First-principles data

With r²SCAN, we obtain for Ho6O12W (R-3) a highest principal lattice thermal conductivity (LTC) at 300 K from an r2SCAN phonon BTE calculation of 4.90 W/(m K).

With r²SCAN, we obtain for Sr2La2MgSn3O12 (P1) a highest principal lattice thermal conductivity (LTC) at 300 K from an r2SCAN phonon BTE calculation of 4.34 W/(m K).

Calculations on beta-iron disilicide with r²SCAN yield a highest principal lattice thermal conductivity (LTC) at 300 K from an r2SCAN phonon BTE calculation of 27.23 W/(m K) and a r2SCAN isotope effect P = (κ_pure − κ_nat)/κ_nat on the lattice thermal conductivity at 300 K of 3.4 %.

Calculations on MgSnP2 (I-42d) with r²SCAN yield a highest principal lattice thermal conductivity (LTC) at 300 K from an r2SCAN phonon BTE calculation of 21.48 W/(m K) and a r2SCAN isotope effect P = (κ_pure − κ_nat)/κ_nat on the lattice thermal conductivity at 300 K of 6.0 %.

Calculations on strontium azide (Fddd) with r²SCAN yield a highest principal lattice thermal conductivity (LTC) at 300 K from an r2SCAN phonon BTE calculation of 1.88 W/(m K).

Calculations on ordered Ga1.75Al0.25O3 (P-1) with r²SCAN yield a highest principal lattice thermal conductivity (LTC) at 300 K from an r2SCAN phonon BTE calculation of 16.11 W/(m K).

Calculations on Be2CuGaTe4 (I-4) (temperature: 300) with r²SCAN+rVV10 yield a highest principal lattice thermal conductivity (LTC) at 300 K from an r2SCAN phonon BTE calculation of 19.62 W/(m K), an isotopically pure average lattice thermal conductivity at 300 K (r2SCAN, BTE) of 19.94 W/(m K), a Γ_4ph/Γ_total of heat-carrying phonons (r2SCAN+vdW, 300 K) of 9.3 %, a Λ_50 at 300 K (phonon BTE, r2SCAN) of 228.4 nm, a κ_ph,a (300 K, r2SCAN BTE) of 19.62 W/(m K) and a b-axis lattice thermal conductivity at 300 K from the Boltzmann transport equation with r2SCAN of 19.62 W/(m K).

Calculations on Ba4O6Ti (R-3c) with r²SCAN yield a highest principal lattice thermal conductivity (LTC) at 300 K from an r2SCAN phonon BTE calculation of 2.38 W/(m K).

Calculations on As4BeCdGe2 (I-4) with r²SCAN+rVV10 yield a highest principal lattice thermal conductivity (LTC) at 300 K from an r2SCAN phonon BTE calculation of 15.31 W/(m K).

With r²SCAN+rVV10, we obtain for ordered Mg0.8Zn0.2Se (R3m) a highest principal lattice thermal conductivity (LTC) at 300 K from an r2SCAN phonon BTE calculation of 15.06 W/(m K).

Calculations on La2S2Te (P-3m1) with r²SCAN yield a highest principal lattice thermal conductivity (LTC) at 300 K from an r2SCAN phonon BTE calculation of 4.46 W/(m K).

Experimentally, GeInTe3 (R-3) has a thermal conductivity of 0.78 W/(m K) (polycrystal, 295 K, laser flash with Dulong-Petit heat capacity). With r²SCAN+rVV10, we obtain for GeInTe3 (R-3) (temperature: 300, grain: 20) a highest principal lattice thermal conductivity (LTC) at 300 K from an r2SCAN phonon BTE calculation of 2.26 W/(m K), an isotopically pure average lattice thermal conductivity at 300 K (r2SCAN, BTE) of 1.76 W/(m K), a τ_4ph⁻¹/τ_tot⁻¹ for heat-carrying modes (r2SCAN-BTE, T = 300 K) of 6.6 %, a Λ_50 at 300 K (phonon BTE, r2SCAN) of 36.2 nm, a κ_ph,a (300 K, r2SCAN BTE) of 2.26 W/(m K) and a b-axis lattice thermal conductivity at 300 K from the Boltzmann transport equation with r2SCAN of 2.26 W/(m K).

With r²SCAN, we obtain for ilmenite-type cadmium titanate a highest principal lattice thermal conductivity (LTC) at 300 K from an r2SCAN phonon BTE calculation of 6.47 W/(m K).

With r²SCAN+rVV10, we obtain for BeSb2Sn (I-42d) a highest principal lattice thermal conductivity (LTC) at 300 K from an r2SCAN phonon BTE calculation of 21.05 W/(m K).

With r²SCAN, we obtain for wolframite-type magnesium tungstate (P2/c) a highest principal lattice thermal conductivity (LTC) at 300 K from an r2SCAN phonon BTE calculation of 10.29 W/(m K).

With r²SCAN, we obtain for ordered AlSb0.125As0.875 (F-43m) (temperature: 300, grain: 2) a highest principal lattice thermal conductivity (LTC) at 300 K from an r2SCAN phonon BTE calculation of 57.08 W/(m K), an isotopically pure average lattice thermal conductivity at 300 K (r2SCAN, BTE) of 57.73 W/(m K), a τ_4ph⁻¹/τ_tot⁻¹ for heat-carrying modes (r2SCAN-BTE, T = 300 K) of 13.0 %, a Λ_50 at 300 K (phonon BTE, r2SCAN) of 421.8 nm, a κ_ph,a (300 K, r2SCAN BTE) of 57.08 W/(m K) and a b-axis lattice thermal conductivity at 300 K from the Boltzmann transport equation with r2SCAN of 57.08 W/(m K).

Calculations on HfO6Si2 (C2/c) with r²SCAN yield a highest principal lattice thermal conductivity (LTC) at 300 K from an r2SCAN phonon BTE calculation of 13.53 W/(m K) and a r2SCAN isotope effect P = (κ_pure − κ_nat)/κ_nat on the lattice thermal conductivity at 300 K of 0.43 %.

Calculations on Mg4P3Rb (R-3m) with r²SCAN+rVV10 yield a highest principal lattice thermal conductivity (LTC) at 300 K from an r2SCAN phonon BTE calculation of 4.75 W/(m K).

Calculations on scheelite-type strontium chromate with r²SCAN yield a highest principal lattice thermal conductivity (LTC) at 300 K from an r2SCAN phonon BTE calculation of 2.92 W/(m K).

With r²SCAN+rVV10, we obtain for CdMgSe4Zn2 (I-4) (temperature: 300) a highest principal lattice thermal conductivity (LTC) at 300 K from an r2SCAN phonon BTE calculation of 7.24 W/(m K), an isotopically pure average lattice thermal conductivity at 300 K (r2SCAN, BTE) of 7.21 W/(m K), a Γ_4ph/Γ_total of heat-carrying phonons (r2SCAN+vdW, 300 K) of 16 %, a Λ_50 at 300 K (phonon BTE, r2SCAN) of 147.7 nm, a κ_ph,a (300 K, r2SCAN BTE) of 7.24 W/(m K) and a b-axis lattice thermal conductivity at 300 K from the Boltzmann transport equation with r2SCAN of 7.24 W/(m K).

Calculations on AgAsCu2Te4 (I-4) (temperature: 300) with r²SCAN+rVV10 (remark: without scattering by electrons; metallic, and in good metals electrons carry most of the heat; the lattice part leaves out scattering by electrons, so may be too high) yield a highest principal lattice thermal conductivity (LTC) at 300 K from an r2SCAN phonon BTE calculation of 2.23 W/(m K), an isotopically pure average lattice thermal conductivity at 300 K (r2SCAN, BTE) of 2.11 W/(m K), a κ_ph,a (300 K, r2SCAN BTE) of 2.23 W/(m K), a b-axis lattice thermal conductivity at 300 K from the Boltzmann transport equation with r2SCAN of 2.23 W/(m K) and a r2SCAN BTE lattice thermal conductivity along c at 300 K of 1.84 W/(m K).

Calculations on CaLa2Se4 (Fd-3m) (temperature: 300, grain: 50) with r²SCAN+rVV10 yield a highest principal lattice thermal conductivity (LTC) at 300 K from an r2SCAN phonon BTE calculation of 2.92 W/(m K), an isotopically pure average lattice thermal conductivity at 300 K (r2SCAN, BTE) of 2.94 W/(m K), a τ_4ph⁻¹/τ_tot⁻¹ for heat-carrying modes (r2SCAN-BTE, T = 300 K) of 13.7 %, a Λ_50 at 300 K (phonon BTE, r2SCAN) of 35.8 nm, a κ_ph,a (300 K, r2SCAN BTE) of 2.92 W/(m K) and a b-axis lattice thermal conductivity at 300 K from the Boltzmann transport equation with r2SCAN of 2.92 W/(m K).

Calculations on TmSc(BO3)2 (R-3) with r²SCAN yield a highest principal lattice thermal conductivity (LTC) at 300 K from an r2SCAN phonon BTE calculation of 9.25 W/(m K).

With r²SCAN, we obtain for ordered Sc0.25Al0.75N (Cm) a highest principal lattice thermal conductivity (LTC) at 300 K from an r2SCAN phonon BTE calculation of 107.47 W/(m K).